Simulation summary

When Pd3Au2Zn in Cmmm is calculated with DFT (r2SCAN), the volume per atom is 15.6 Å3/atom.

When NiPt7Cu4 in P-3m1 is calculated with DFT (r2SCAN), the volume per atom is 13.9 Å3/atom.

When PrCu3Ru4O12 in Im-3 is calculated with r2SCAN+U, the volume per atom is 10.5 Å3/atom.

We ran DFT (r2SCAN) on AgIrF7 in Pnma and found that its volume per atom is 16.1 Å3/atom. In experiments on it, the volume is 15.35 Å³/atom (diffraction).

We ran r2SCAN+U on TlBi2NiO6 in R3 and found that its volume per atom is 13.9 Å3/atom.

When IrZn8Ga2 in C2/m is calculated with DFT (r2SCAN), the volume per atom is 15.3 Å3/atom.

We ran r2SCAN+U on Cu11Mg4O15 in Pmm2 and found that its volume per atom is 9.9 Å3/atom.

When TiPd3Zn in C2/c is calculated with DFT (r2SCAN), the volume per atom is 14.7 Å3/atom.

When Rb2SrPuBr8 in P-1 is calculated with r2SCAN+U, the volume per atom is 39.1 Å3/atom.

We ran r2SCAN+U+rVV10 on NaTl3VCl6 in R-3m and found that its volume per atom is 29.0 Å3/atom.

We ran DFT (r2SCAN) on PaVO5 in C2/c and found that its volume per atom is 17.1 Å3/atom.

When FeV3O8 in P-1 is calculated with r2SCAN+U, the volume per atom is 11.5 Å3/atom.

When Pb3MnBr6Cl2 in C2/m is calculated with r2SCAN+U+rVV10, the volume per atom is 32.5 Å3/atom.

We ran r2SCAN+rVV10 on BaYb2Sb2 in P-3m1 and found that its volume per atom is 37.6 Å3/atom.

When Pt6In2B in Fm-3m is calculated with DFT (r2SCAN), the volume per atom is 15.5 Å3/atom.

When Ba2Ge2Si in C2/m is calculated with DFT (r2SCAN), the volume per atom is 30.0 Å3/atom.

We ran DFT (r2SCAN) on ErRu2Si2 in I4/mmm and found that its volume per atom is 16.3 Å3/atom. Measurements on it find a volume of 15.91 Å³/atom (diffraction).

When Pd6Si2B in P-62m is calculated with DFT (r2SCAN), the volume per atom is 13.2 Å3/atom.

We ran r2SCAN+U on NiFeGaO4 in P4122 and found that its volume per atom is 10.3 Å3/atom.

When Gd6CoTe2 in P-62m is calculated with r2SCAN+rVV10, the volume per atom is 26.9 Å3/atom.

We ran DFT (r2SCAN) on Cs2TlAsF6 in Fm-3m and found that its volume per atom is 20.9 Å3/atom.

When Mg12PdIn3 in P4/mmm is calculated with DFT (r2SCAN), the volume per atom is 21.1 Å3/atom.

We ran DFT (r2SCAN) on Mg2Ru5P3 in Cmc21 and found that its volume per atom is 13.8 Å3/atom.

When Sr6PN2 in R-3 is calculated with r2SCAN+rVV10, the volume per atom is 32.6 Å3/atom.